DFT results

According to PBE+D3(BJ), tungsten disulphide (WS$_{2}$) (P6$_{3}$/mmc) (+0.75% [1$\bar{1}$00] uniaxial strain) has an average lateral strain of -0.126 %. According to r²SCAN, Laves phase KBi$_{2}$ (remark: doubtful) has an electronic DOS in a window of about ±0.2 eV centered on the Fermi energy of 0.627 states/eV per atom. At the HSEsol level, Ga$_{2}$AlN$_{3}$ (P6$_{3}$mc) shows a theoretical direct band gap of 3.812 eV. Measurements on Ga2AlN3 (alloy, P63mc) find a band gap of 4.09 eV (film, photoluminescence peak). At the r²SCAN+rVV10 level, BaSrF4 (Fd-3m) (remark: doubtful: it includes the strain energy of another functional's geometry) shows a formation enthalpy of -4.22 eV/atom. At the PET-OMat-S (machine-learned potential) level, B2AsSb (R3m) shows a formation enthalpy of 0.26 eV/atom. According to r²SCAN, Ag2CuPb (Pmn21) has an electronic DOS in a window of about ±0.2 eV centered on the Fermi energy of 0.268 states/eV per atom. According to PBE+U, Rb$_{6}$Mn$_{2}$O$_{5}$ (C2/m) has an a-axis lattice constant of 7.123 Å, a lattice parameter b of 12.48 Å, a c-axis length of 7.146 Å and a lattice angle β of the conventional cell of 91.60 °. According to PBEsol+U, stannous oxide (SnO) (Fm$\bar{3}$m) has a stiffness matrix element C44 of 39.30 GPa, an isotropic Poisson ratio (VRH) of 0.371, a polycrystalline longitudinal sound velocity of 4.619 km s⁻¹, a transverse wave speed c$_{T}$ in a polycrystalline solid of 2.094 km s⁻¹ and a θ$_{D}$ from elastic constants of 277.5 K. In the lab, SnO (P4/nmm) shows a Debye temperature of 335 K (polycrystal, from elastic constants, ultrasonic pulse-echo speeds of sound). According to GGA-PBEsol, a sheet of Ge2SSe (+1% biaxial strain in its plane) has a CBM depth below vacuum of 3.43 eV. At the GGA-PBE level, Pb$_{3}$Zr$_{2}$TiO$_{9}$ (Amm2) shows a hole effective mass (harmonic mean over directions) of 0.524 m0. According to GGA-PBE, ordered NiGe$_{0.25}$Si$_{0.75}$ (R3) (-1% isotropic strain within the (0001) plane) has an electronic DOS in a window of about ±0.2 eV centered on the Fermi energy of 0.369 states/eV per atom, a strain energy of 1.925 meV/atom and an average of the two in-plane principal stresses (tension taken as positive) of -2.439 GPa. According to GGA-PBE, LiTlSnSb$_{2}$ (P$\bar{4}$m2) has a volume per atom of 35.6 Å³ per atom. According to GGA-PBE, ScGaN2 (R-3m) has a frequency of the lowest Γ-point optical mode (negative values denote imaginary frequencies) of 53.03 cm^-1 and a mean high-frequency relative permittivity of 9.861. At the GGA-PBE level, PdCu$_{3}$ (Pmmm) shows a theoretical band gap of 0.00 eV. In experiments on PdCu3 (Fm-3m), the band gap is 0 eV (a metal, no gap). According to r²SCAN, Rh2O3 (R-3c) (+1.6% biaxial strain in the (0001) plane, other dimensions held) has a hole effective mass (harmonic mean over directions) of 2.328 m0, a strain energy of 9.482 meV/atom and an average of the two in-plane principal stresses (tension taken as positive) of 8.639 GPa. According to PBE0, beta-mercuric sulfide has a theoretical direct band gap of 0.554 eV. As measured, HgS (F-43m) has an optical gap of 0.54 eV (film, absorption edge from transmission and reflection).